PET-OMat-S (machine-learned potential) run on RbYCr2O6 in P4/mmm finished: elastic tensor component C44 = 86.55 GPa
PBEsol run on PtNiGe2 in Pmn21 finished: maximum first-shell Pt–neighbour separation r_max = 2.887 Å
optB88-vdW run on trigonal Hf1 Mo3 N4 in #164, -4.5% biaxial strain parallel to (0001) finished: DOS within ~0.2 eV of EF = 0.348 states/eV per atom
PBEsol run on gamma-magnesium dihydride, initial space group Pca2_1 finished: volumetric mass density = 1.483 g/cm^3, mean nearest-neighbour distance = 1.903 Å, a = 4.468 Å, b-axis length = 5.389 Å, unit-cell parameter c = 4.895 Å, minimum Mg–neighbor distance d_min = 1.903 Å [experiment: a = 4.521, b = 5.438, c = 4.934 Å (295 K, powder diffraction, on the paper's own axes); MgH2 (tetragonal, P42/mnm): density = 1.45 g/cm³ (298 K)]
PBEsol run on tetragonal As1 Ga2 P1 in #115 finished: hole eff. mass (directional harmonic avg.) = 0.144 m0
MACE-MPA-0 (machine-learned potential) run on trigonal N8 Nb5 Ta3 in #156 finished: elastic tensor component C44 = 127.2 GPa, VRH Poisson's ratio = 0.313, polycrystalline longitudinal sound velocity = 7.729 km s⁻¹, polycrystalline shear wave velocity = 4.035 km s⁻¹, θD from elastic constants = 606.0 K
PBE run on rutile tantalum(IV) oxide in #136 finished: volumetric mass density = 9.843 g/cm^3, mean nearest-neighbour distance = 2.026 Å, a = 4.989 Å, unit-cell parameter c = 2.887 Å, average Ta-site bond length (6 nearest neighbors) = 2.064 Å [experiment: density = 10 g/cm³ (tetragonal, 298 K), a = 4.709, c = 3.065 Å (tetragonal)]
PBE run on Sb2SeTe2, sheet finished: valence band maximum below the vacuum level = 5.02 eV